Computed values

crystal  symmetry  method  bulk modulus K [GPa]  experimental value
aluminum oxide (Al<sub>9</sub>O<sub>14</sub>)  C2/m, no. 12  r2SCAN  190  -
barium tin sulfide (Ba<sub>6</sub>Sn<sub>7</sub>S<sub>20</sub>)  C2/c, no. 15  r²SCAN+rVV10  36  -
barium vanadium fluoride (Ba<sub>2</sub>VF<sub>6</sub>)  P2<sub>1</sub>/c, no. 14  r²SCAN+U  40  -
K<sub>4</sub>FeSb<sub>3</sub>S<sub>8</sub>  P-1, no. 2  r²SCAN+rVV10  19  -
InMoAs<sub>22</sub>Te<sub>12</sub>Se<sub>24</sub>  P1, no. 1  r²SCAN+rVV10  27  -
CdIn3GeN5  P21  r2SCAN  146  -
Gd16Si8O39  P1  r2SCAN  129  -
Gd<sub>2</sub>Mo<sub>3</sub>O<sub>12</sub> (gadolinium molybdate)  Pba2, no. 32  r2SCAN  43  -
rock-salt MnN  Fm-3m  r2SCAN  202  MnN (I4/mmm): bulk modulus = 173 GPa (powder, X-ray diffraction in a diamond anvil cell)
Sn<sub>4</sub>TeS<sub>3</sub>  R3, no. 146  r²SCAN+rVV10  25  -
Rh2TiGe  I4/mmm  r2SCAN  222  -
SmZnAsO  P4/nmm  r2SCAN  81  -